First-principles data

Al4P3As (#121), -1% (001) biaxial strain / LDA / theoretical band-gap energy: 1.25 eV
Ta2O5 (#25) / SCAN / theoretical band-gap energy: 2.43 eV; vs measured: Ta2O5 (phase not stated): band gap 3.9 eV
HfZrSe4, isolated sheet, uniaxial Δa/a_0 = -1.5%, with a the shortest lattice vector / HSE06 / theoretical band-gap energy: 0.94 eV
Ba2TiTaO6 (#123) / RPBE / theoretical band-gap energy: 0.00 eV
ScAl3O6 (R32), R32 order with 50% unlike pairs / PBE / theoretical band-gap energy: 4.71 eV
H2ZnSO5 (P-1), -3.6% biaxial strain in the (100) plane / LDA / theoretical band-gap energy: 4.67 eV
InS (#12) / rev-vdW-DF2 / theoretical band-gap energy: 0.67 eV; vs measured: InS (Pnnm): band gap 1.9 eV (single crystal, 300 K, optical measurements)
In2GaAlSb4 (#6) / PBEsol (remark: doubtful: the gap is so narrow that the bands may be crossed or inverted) / theoretical band-gap energy: 0.05 eV
Ruddlesden-Popper Sr2SnO4 (#139) / HSE06 / theoretical band-gap energy: 4.49 eV; vs measured: Sr2SnO4 (Cmce): optical gap 4.6 eV (roughly, at an unstated temperature, by optical absorption)
Li2HOI (Pnma), +5.4% shear strain between [100] and [010] / PBEsol / theoretical band-gap energy: 4.18 eV
ZrTiSi4 (#38) / r2SCAN / theoretical band-gap energy: 0.00 eV
CrVHfN3 (#107) / WC (remark: doubtful) / theoretical band-gap energy: 0.00 eV
ZrO2 (#68), keeping the TiO2 lattice / PBE0 / theoretical band-gap energy: 6.37 eV; vs measured: unstrained ZrO2 (phase not stated): band gap 5.8 eV
PbBi2ZrO6 (#155), external pressure of 6 GPa / mBJ / theoretical band-gap energy: 1.50 eV
IrAg3 (#65), external pressure of 4 GPa / LDA (VWN) / theoretical band-gap energy: 0.00 eV
SnGe4 (#160), (010) plane strained biaxially by +2.4%, remaining dimensions unchanged / PBE / theoretical band-gap energy: 0.00 eV
W2ReS6, isolated sheet / AM05 / theoretical band-gap energy: 0.00 eV
SnSi2C3 (#8) / HSE06@PBE / theoretical band-gap energy: 1.76 eV
HgSiNAs (P3m1), on the lattice of HgSiNP / r2SCAN+rVV10 (remark: doubtful: so small a gap may close between the k-points) / theoretical band-gap energy: 0.05 eV
SrMg2N2 (#99), -0.5% uniaxial strain parallel to [100] / B3LYP / theoretical band-gap energy: 2.66 eV
GeO2 (#15) / GLLB-SC / theoretical band-gap energy: 6.66 eV; vs measured: GeO2 (rutile, P42/mnm): band gap 4.6 eV
cotunnite-type SrH2 (#62) / PBE / theoretical band-gap energy: 3.13 eV
BaCd2P2 (P-3m1), +0.8% biaxial strain in the (0001) plane / LDA / theoretical band-gap energy: 0.57 eV; vs measured: unstrained BaCd2P2 (P-3m1): band gap 1.46 eV (powder, photoluminescence)
Cd2SeTe (#160) / HSE06@PBE / theoretical band-gap energy: 0.79 eV
NaLiY2S4 (Cm) / PBEsol / theoretical band-gap energy: 1.57 eV
Al2PAs (P3m1) / GW (G0W0@PBE) / theoretical band-gap energy: 2.41 eV
Cd2PCl (#160), keeping the Cd2AsCl lattice / PBEsol / theoretical band-gap energy: 0.00 eV
CrTi3ZrN5 (#107), -2.4% (001) biaxial strain / HSE06 / theoretical band-gap energy: 0.00 eV
AlN (#187) / r2SCAN0 / theoretical band-gap energy: 2.39 eV; vs measured: AlN (wurtzite, P63mc): band gap 6.02 eV (298 K)
PbSnS2 (#166), keeping the PbSnSe2 lattice / PBE0 / theoretical band-gap energy: 1.39 eV; vs measured: unstrained PbSnS2 (Pnma): optical gap 1.05 eV
CdZnTe2 (#156) / HSE06@PBE / theoretical band-gap energy: 1.60 eV
CsKCl2 (#166), external pressure of 2 GPa / GW (G0W0@PBE) / theoretical band-gap energy: 7.89 eV